Simulation summary

| Crystal | Symmetry | System | Theory | Remark | Result | experiment |
|---|---|---|---|---|---|---|
| OsFeNi4 | Pmmm | - | r2SCAN | - | electronic DOS in a window of about ±0.2 eV centered on the Fermi energy 0.793 states/eV per atom; spin polarization near the Fermi level -12.47 %; highest spin moment of any atom 3.070 μB | - |
| Ti4GaC2Se | P-6m2 | - | r2SCAN | - | theoretical density 5.578 g/cc; mean nearest-neighbor separation 2.284 Å; lattice parameter a 3.167 Å; c-axis lattice parameter 12.48 Å; average Se-site bond length (6 nearest neighbors) 2.595 Å | - |
| Sn3SeTe2 | P-3m1 | on the lattice of Ge3SeTe2 | PBEsol | - | modulus of rigidity (Hill average) 30.43 GPa; E_VRH 82.66 GPa; ν_VRH 0.358; longitudinal acoustic velocity (polycrystalline average) 4.231 km s⁻¹; v_t (polycrystal) 1.988 km s⁻¹; elastic Debye temperature θ_D 228.4 K | - |
| TiZnCd2 | P4/mmm | using the TiZnIn2 cell parameters | HSE06 | doubtful: differences from other cells or methods may come from unequal k-meshes, smearings or other settings | modulus of rigidity (Hill average) 39.11 GPa; E_VRH 100.0 GPa; C11 110.5 GPa; C12 46.52 GPa; C13 63.46 GPa; C33 114.2 GPa | - |
| ordered InGaS0.5Te2.5 | Cm | (100) in-plane biaxial strain of +4.5% | HSE06 | - | calculated band gap 0.71 eV | - |
| AgPtB | P-3m1 | uniaxial [11-20] strain of -1% | r2SCAN+D3(BJ)-ATM+SOC | doubtful: the cells may differ in a second way, such as a distortion that only some of them made, so their differences needn't come from the stated change | electronic DOS in a window of about ±0.4 eV centered on the Fermi energy 0.330 states/eV per atom | - |
| TaW2C2 | R-3m | - | r2SCAN | - | average volume per atom 12.0 A^3/atom | - |
| beta-NaFeO2-type magnesium silicon nitride | - | uniaxial [001] strain of -0.8% | PET-OMat-S (machine-learned potential) | - | average volume per atom 10.8 A^3/atom | - |
| MgZrS2 | P63/mmc | - | SOGGA11 | - | modulus of rigidity (Hill average) 62.92 GPa; E_VRH 156.5 GPa; C11 173.0 GPa; C12 54.88 GPa; C13 66.72 GPa | - |
| CaYCo2Si | Imm2 | using the CaYCo2Ga cell parameters | HSE06 | - | electronic DOS in a window of about ±0.2 eV centered on the Fermi energy 0.477 states/eV per atom | - |
| Fe4Pt3Pd | Pmmm | - | MACE-MPA-0 (machine-learned potential) | without LO-TO splitting | maximum zone-center phonon frequency (no LO-TO splitting) 201 cm-1 | - |
| LaZnIn | P63mc | - | WC | - | electronic DOS in a window of about ±0.2 eV centered on the Fermi energy 0.177 states/eV per atom | - |
| BaMgSn2O6 | R3 | - | HSE06 | - | calculated band gap 3.70 eV | - |
| NiIn2AlO6 | R3 | - | AM05 | - | electronic DOS in a window of about ±0.2 eV centered on the Fermi energy 0.389 states/eV per atom; spin polarization near the Fermi level 99.96 %; highest spin moment of any atom 0.737 μB | - |
| Ba2Zn7Tl | P-4m2 | - | PET-OMat-S (machine-learned potential) | - | average volume per atom 24.1 A^3/atom | - |
| LiZrCu4 | F-43m | - | AM05 | - | electronic DOS in a window of about ±0.2 eV centered on the Fermi energy 0.595 states/eV per atom | - |
| TaCo4Cu | F-43m | (001) in-plane biaxial strain of +4.5% | BEEF-vdW | - | calculated band gap 0.00 eV | - |
| delafossite copper indium oxide | R-3m | uniaxial [1-100] strain of -1.5% | SevenNet-l3i5+D3(BJ) (machine-learned potential) | - | strain energy 1.107 meV per atom; uniaxial stress (+ tensile, − compressive) -1.699 GPa | - |
| α-zinc pyrovanadate | C2/c | - | HSE06 | - | ΔE_f -2.14 eV atom⁻¹ | - |
| Ni3Cu | Pmmn | - | r2SCAN | - | ΔE_f 0.07 eV atom⁻¹ | - |
| Co3PtNi2 | P2/m | +2.25% axial strain along [010] at fixed cross-section | HSE06 | - | net magnetization 1.37 μB per atom | - |
| ZnSc4As4S | R3m | uniaxial [11-20] strain of -0.5% | PBEsol | - | strain energy 0.069 meV per atom; uniaxial stress (+ tensile, − compressive) -0.144 GPa | - |
| MgHgZn4Te6 | P3m1 | - | DD-r2SCANH | - | calculated band gap 1.46 eV | - |
| n-butane (C4H10) | - | under an applied pressure of 2 GPa | r2SCAN+D3(BJ) | - | average volume per atom 6.5 A^3/atom | - |
| La2Pt4Al3Si | P-4m2 | - | OFR2 | doubtful: it includes the strain energy of another functional's geometry | ΔE_f -1.15 eV atom⁻¹ | - |
| TlAlPo2 | I4/mcm | - | PET-MAD-S 1.6 (machine-learned potential) | - | lowest zone-centre optic mode frequency (negative when imaginary) 19.04 cm-1 | - |
| SnTeS4 | P2/m | - | r2SCAN+D3(BJ) | - | calculated band gap 0.88 eV | - |
| Cd2TeSO8 | P-4m2 | - | PBEsol | - | average volume per atom 27.2 A^3/atom | - |
| LiTlO | P63mc | - | rVV10 | - | total-energy difference E − E_Pmmn 115.5 meV per atom | - |
| defect chalcopyrite cadmium aluminum selenide | I-4 | biaxially strained by +1.6% in the (001) plane, cell otherwise fixed | LDA | doubtful | m_h* (harmonic average over directions) 0.398 m_e | - |
| anatase titanium dioxide | - | - | PET-OMat-S (machine-learned potential) | - | average volume per atom 11.7 A^3/atom | volume = 11.35 Å³/atom (298 K, diffraction) |
| Na2AgCl | Cmcm | - | SevenNet-0 (machine-learned potential) | - | lowest zone-centre optic mode frequency (negative when imaginary) 36.11 cm-1 | - |